Ni2Al2O5 (C2/m) was studied in r2SCAN, where its crystal density equals 4.98 g/cc, its energy relative to the most stable decomposition products equals 35 meV atom⁻¹ and its cohesion energy equals 5.74 eV per atom.

SrBiF7 (P21) was studied in r2SCAN, where its average potential for lithium uptake down to 1.5 V equals 3.93 V, its gravimetric Li capacity (1.5 V lower cut-off) equals 312 mAh/g and its volume change on Li uptake down to 1.5 V equals 6 %.

NaLi$_5$B$_2$N$_4$ (P2$_1$, monoclinic) was studied in r2SCAN, where its crystal density equals 1.90 g/cc, its energy relative to the most stable decomposition products equals 27 meV atom⁻¹ and its cohesion energy equals 4.27 eV per atom.

LiBeAs (P4/nmm) was studied in PBE, where its crystal density equals 3.48 g/cc, its energy relative to the most stable decomposition products equals -113 meV atom⁻¹ and its cohesion energy equals 3.26 eV per atom. Experiment gives it a density of 3.41 g/cm³ (ZrSiS type, single crystal).

SrCa$_2$MoO$_6$ (R3, rhombohedral) was studied in an optimally tuned hybrid (PBE-based, with a spin-orbit correction), where its offset of the lowest direct gap above the band gap, calculated with the optimally tuned hybrid equals 0.02 eV.

Within r2SCAN, Mn$_2$AlReO$_6$ (P2$_1$/c, monoclinic) is found to have an average volume per atom of 9.9 Å3/atom.

Within GW (G0W0 from HSE06), InBr (Cmcm) is found to have a calculated bandgap energy of 1.89 eV. Experiment gives it a band gap of 2.13 eV (single crystal, 2 K, wavelength-modulated absorption).

Within GW (G0W0 from HSE06), Ru$_2$TaIn (Fm$\bar{3}$m, cubic) (start: HSE06) is found to have a calculated bandgap energy of 0.07 eV.

Within HSE06, Tl2InGaTe4 (I-42m) is found to have a ΔE$_f$ of -0.46 eV per atom.

Within r2SCAN, NaBeAlF6 (P-31c) is found to have a crystal density of 3.04 g/cc and a cohesion energy of 5.02 eV per atom.

Within r²SCAN+U, Cr(SO$_4$)F (C2/c, monoclinic) is found to have an average volume per atom of 11.8 Å3/atom.

Within r2SCAN, PbCl2-type calcium dichloride is found to have a high-frequency dielectric constant ε$_∞$ (r2SCAN) of 3.24.